{"compound": "Na2WO4", "space_group": "Fd-3m", "method": "r²SCAN0", "E_f [eV atom⁻¹]": -2.29, "experiment": "formation enthalpy -1546.8 kJ/mol (cubic, 298 K)"}
{"compound": "wolframite-type MnMoO₄", "space_group": "P2/c", "method": "RPBE", "remark": "in its own antiferromagnetic order", "net magnetic moment μ [μB/atom]": 0.00}
{"compound": "RbFeMo₂O₈", "space_group": "P3̄m1", "method": "HSEsol", "spin moment at the Fe site [μB]": 4.05, "experiment": "RbFeMo2O8 (P-3): ordered moment 3.9 μB (for Fe)"}
{"compound": "CeOs₄P₁₂", "space_group": "Im3̄", "method": "RPBE", "computed smallest direct band-gap energy Eg,dir [eV]": 0.21, "experiment": "optical gap 0.3 eV (filled skutterudite, optical)"}
{"compound": "Sr₂ZnSn₂OS₆", "space_group": "P4̄2₁m", "system": "structure relaxed at the r²SCAN level", "method": "LC-ωPBE", "computed smallest direct band-gap energy Eg,dir [eV]": 8.19, "experiment": "band gap 3.52 eV (tetragonal)"}
{"compound": "CsErZnTe3", "space_group": "Cmcm", "method": "PBE0", "remark": "4f levels left out", "computed E_gap [eV]": 2.80, "experiment": "band gap 2.12 eV (approximate value)"}
{"compound": "GdScS₃", "space_group": "Pnma", "method": "optB86b-vdW", "spin moment at the Gd site [μB]": 6.89}
{"compound": "Li2WO3(TeO3)", "space_group": "P21/c", "method": "HSE", "computed smallest direct band-gap energy Eg,dir [eV]": 4.90}
{"compound": "CuInTe₂", "space_group": "I4̄2d", "method": "RPBE", "vL [km s⁻¹]": 3.34, "shear wave velocity [km s⁻¹]": 1.83, "Debye temperature (ΘD) [K]": 188, "experiment": "longitudinal speed of sound 3.516 km/s (polycrystal, 295 K, ultrasonic pulse-echo), transverse speed of sound 1.85 km/s (at room temperature, by ultrasonic pulse-echo, on a polycrystal), Debye temperature 197.5 K (polycrystal, from elastic constants, pulse-echo overlap sound velocities)"}
{"compound": "antifluorite Mg₂Si", "method": "RPBE", "E_f [eV atom⁻¹]": -0.15, "experiment": "formation enthalpy -67 kJ/mol, or -0.23 eV/atom"}
{"compound": "LiCaAlF₆ (LiCAF)", "method": "r²SCAN+rVV10", "bulk modulus B0 [GPa]": 78}
{"compound": "akimotoite (MgSiO3)", "space_group": "R-3", "method": "r²SCAN0", "unit-cell parameter a [angstrom]": 4.697, "lattice parameter c [angstrom]": 13.472, "experiment": "a = 4.735, c = 13.576 Å (akimotoite (ilmenite type), 298 K, after decompression from high-pressure run)"}